Calculated properties

According to HSE06 hybrid DFT, B substituting for Si (site 2 of 2) in ZrNb2Si2C5 (P3m1) (1 in 8) has a density of states within about 0.4 eV of the Fermi level of 0.149 states/eV per atom.
According to HSE06 hybrid DFT, a (110)-oriented ZnCuLaMg surface (F-43m) (7.3 Å slab) (remark: doubtful: it includes the strain energy of another functional's geometry) has a surface energy of 0.97 J/m2.
At the GGA-PBEsol level, zirconium at the niobium position (15-fold site) in Zn7Nb6 (R-3m) (1 out of 24) shows a density of states within about 0.4 eV of the Fermi level of 0.670 states/eV per atom.
At the DD-r²SCANH+SOC level, AlSeAt (C2/m) shows a calculated widest gap near the Fermi level of 2.304 eV and a calculated gap between filled and empty levels of 2.304 eV.
At the GGA-PBEsol level, Ti2CSn (C2/m) shows a density of states within about 0.4 eV of the Fermi level of 0.619 states/eV per atom, a shear modulus (Hill average) of 72.09 GPa, a Young's modulus (Hill average) of 184.7 GPa, a Poisson's ratio (Hill average) of 0.281, a longitudinal speed of sound in a polycrystal of 6.087 km/s and a transverse speed of sound in a polycrystal of 3.360 km/s. In experiments on Ti2CSn (P63/mmc), the shear modulus is 83.9 GPa, the Young's modulus is 207.4 GPa and the Poisson's ratio is 0.24.
According to GGA-PBEsol, Zn2Zr3La2 (R3m) (remark: without LO-TO splitting) has a highest zone-center phonon of 207 cm-1.
According to r²SCAN+D3(BJ), a neutral sulfur vacancy defect (next to 1 Hf and 2 V) in a sheet of VHf2S4Te2 (27 atoms per supercell) has a density of states within about 0.4 eV of the Fermi level of 0.221 states/eV per atom, a spin polarisation near the Fermi level of 61.49 %, a net spin moment of the cell of 6.377 μB and a largest spin moment on one atom of 1.951 μB.
At the SOGGA11 level, nickel at the germanium position in post-perovskite MgGeO3 (Cmcm) (1 out of 6) shows a calculated gap between filled and empty levels of 1.081 eV.
At the r2SCAN meta-GGA level, a neutral copper vacancy defect (10-fold site) in Ga2Cu4LaCa2 (C2/m) (27-atom host supercell, chemical potentials taken from the elemental phases) shows a formation energy of 0.54 eV.
According to r2SCAN meta-GGA, Pb2K2Ge2O7 (P-3) has a bulk modulus of 45 GPa.
According to r²SCAN+SOC, a (11-20)-oriented Sn2CuPd surface (P-3m1) (8.2 Å slab) (remark: doubtful: it includes the strain energy of another functional's geometry) has a surface energy of 1.04 J/m2.
According to GGA-PBEsol, Al6CoFe5 (Cmmm) has a formation energy of -0.40 eV/atom.
At the r2SCAN meta-GGA level, bismuth at the hafnium position (site 1 of 3) in SnHf3O8 (P2) (1 out of 6) (remark: doubtful) shows a substitution energy of 8.78 eV.
According to r2SCAN meta-GGA, HgAg2SeI2 (Cmc2_1) has a hole mass (harmonic mean over directions) of 2.048 m_e, a shear modulus (Hill average) of 5.79 GPa, a Young's modulus (Hill average) of 16.03 GPa, a Poisson's ratio (Hill average) of 0.385, a longitudinal speed of sound in a polycrystal of 2.220 km/s and a transverse speed of sound in a polycrystal of 0.961 km/s.
According to r2SCAN meta-GGA, lithium at the magnesium position in MgSO4 (Pmn2_1) (1 out of 4) has a net spin moment of the cell of 1 μB and a largest spin moment on one atom of 0.128 μB.
According to DFT-LDA, a 2D slab of Pt2SSe3 (Pm) (1-layer-thick film) (remark: doubtful: it includes the strain energy of another functional's geometry) has a formation energy of -0.30 eV/atom.
At the GGA-PBEsol level, a (10-10)-oriented SnZnF6 surface (R-3) (7.6 Å slab) shows an ionization potential of 8.52 eV.
According to r²SCAN+rVV10, Pd substituting for Co in Sc2RuCo (P4/mmm) (1 in 8) has a density of states within about 0.4 eV of the Fermi level of 0.526 states/eV per atom.
According to r²SCAN+D4, LiBa2AlS4 (P21/m) has a formation energy of -2.05 eV/atom.
According to rev-vdW-DF2, a neutral selenium antisite on the sulfur site in W3TaS2Se6 (P-6m2) (48 atoms per supercell) has a density of states within about 0.4 eV of the Fermi level of 0.184 states/eV per atom.
According to r2SCAN meta-GGA, Ga2Cd4AuAgO8 (C2) has a formation energy of -1.16 eV/atom.
At the SevenNet-0 (machine-learned potential) level, Zr3O (R-3c) shows a volume of 18.3 Å³/atom. As measured, it has a volume of 17.83 Å³/atom (diffraction).
According to HSE06 hybrid DFT, a (11-20)-oriented Cd3Mg2Te5 surface (R3m) (6.9 Å slab) has an electron affinity of 3.36 eV.
At the r2SCAN meta-GGA level, a (110)-oriented Ni3Ti2Si4 surface (Cmce) (9.4 Å slab) shows a work function of 4.66 eV.